First-principles data

Mg$_{2}$GeO$_{4}$ [Imma] / DFT (r2SCAN) / mean atomic volume 10 A^3/atom [lab value: Mg2GeO4 (Fd-3m): volume = 10.01 Å³/atom (diffraction)]
NaInSi$_{2}$O$_{6}$ clinopyroxene / DFT (r2SCAN) / mean atomic volume 12 A^3/atom [lab value: volume = 11.59 Å³/atom (diffraction)]